RaRbF6 [Pm-3] was studied in vdW-DF-cx, where its average volume per atom equals 18 Å³/atom.

Within r2SCAN meta-GGA, HfLu2O5 [C2/c] is found to have a static k value of 17.

Mg2SrP2 [I4/mmm] was studied in MACE-MPA-0 (machine-learned potential), where its formation energy from the elements equals -0.8 eV per atom.

Within DFT (PBEsol), InBNAs [R3m] (+3% shear strain between [1-100] and [0001]) is found to have a mean density of states in a window of roughly ±0.2 eV centred on EF of 0.043 states/eV per atom, an energy relative to the unstrained structure of 1.802 meV per atom and a shear stress of 1.292 GPa.

Mo2P3 [P-6m2] (+2.25% biaxial strain in the (0001) plane, other dimensions held) was studied in DFT (PBEsol), where its mean density of states in a window of roughly ±0.2 eV centred on EF equals 0.227 states/eV per atom, its energy relative to the unstrained structure equals 16.30 meV per atom and its mean in-plane normal stress in the tension-positive convention equals 7.240 GPa.

Within r2SCAN meta-GGA, Mg2CaBaSr2P2As2 [Cm] is found to have an electron effective mass of 0.41 m0.

strontium dioxide [Cmcm] (-3% uniaxial strain along [100], other dimensions held) was studied in GAM, where its lowest zone-centre optic mode frequency (negative when imaginary) equals 68.19 cm⁻¹, its average ε∞ equals 2.804 and its directionally averaged long-wavelength refractive index equals 1.675.

CuAu-type IrNb (+1.6% biaxial strain in the (110) plane, other dimensions held) was studied in PET-OMAD-S (machine-learned potential), where its energy relative to the unstrained structure equals 13.62 meV per atom and its mean in-plane normal stress in the tension-positive convention equals 8.401 GPa.

Within TASK, Ga2AsBi [I-42d] (on the lattice of Al2AsBi) is found to have a theoretical VBM–CBM gap of 0.0 eV.

Within HISS, Al3CuNbTa [R3m] (-1% uniaxial strain along [1-100]) is found to have an energy relative to the unstrained structure of 1.552 meV per atom and a uniaxial tensile stress (negative in compression) of -3.367 GPa.

Within PET-OMAD-S (machine-learned potential), Pt2MgYSb2 [P-4m2] is found to have an average volume per atom of 22 Å³/atom.

Within r2SCAN meta-GGA, WLiRbO4 [I-4] (-3.6% uniaxial strain along [001], other dimensions held) is found to have a lowest zone-centre optic mode frequency (negative when imaginary) of 82.04 cm⁻¹.

lead metastannate [R-3] was studied in DFT-LDA, where its average volume per atom equals 16 Å³/atom. Experiment gives PbSnO3 (Fd-3m) a volume of 15.39 Å³/atom (diffraction).

InTlSeCl6 [I-4] (-1.6% uniaxial strain along [001]) was studied in HLE17, where its theoretical VBM–CBM gap equals 2.2 eV.

Within r2SCAN meta-GGA, GeSi2 [I-4m2] (-1% biaxial strain in the (001) plane) is found to have an energy relative to the unstrained structure of 2.363 meV per atom and a mean in-plane normal stress in the tension-positive convention of -1.768 GPa.

Within PET-MAD-S 1.6 (machine-learned potential), InAlY2O6 [Cm] (remark: without LO-TO splitting) is found to have an ω_max(Γ) of 734 cm⁻¹.

MgCaAsCl [R-3m] (at 6 GPa) was studied in r2SCAN+D3(BJ), where its average volume per atom equals 21 Å³/atom.

Within HSE06 hybrid DFT, RbICl [Cm] is found to have an average volume per atom of 47 Å³/atom.

Zn5S4Se [R3m] was studied in DFT (PBEsol), where its Debye temperature from elastic constants equals 335.9 K.

HgCuAgSiSe4 [I-4] was studied in BEEF-vdW, where its average volume per atom equals 26 Å³/atom.

Within DFT (PBEsol), KAs4O6Br [P6/mmm] is found to have a lowest zone-centre optic mode frequency (negative when imaginary) of 26.47 cm⁻¹.

Within MGGAC, HfWS3Se [P3m1] is found to have a mean density of states in a window of roughly ±0.2 eV centred on EF of 0.238 states/eV per atom.

Zn4CdTe5 [P3m1] (+2% biaxial strain in the (0001) plane, other dimensions held) was studied in r2SCAN meta-GGA, where its mean nearest-neighbour (NN) spacing equals 2.690 Å, its shortest Cd–neighbor distance in the first coordination shell equals 2.806 Å and its distance from Cd to its farthest first-shell neighbor equals 2.846 Å.

MgTiO3 [C2/m] was studied in DFT (PBEsol), where its hole eff. mass (directional harmonic avg.) equals 2.501 m0, its arithmetic mean of the Voigt and Reuss shear moduli equals 56.94 GPa, its Young's modulus (Voigt–Reuss–Hill average) equals 147.6 GPa, its ν_VRH equals 0.296 and its polycrystalline P-wave velocity equals 7.513 km s⁻¹. In the lab, MgTiO3 (ilmenite structure, R-3) shows a longitudinal speed of sound of 8.38 km/s (polycrystal).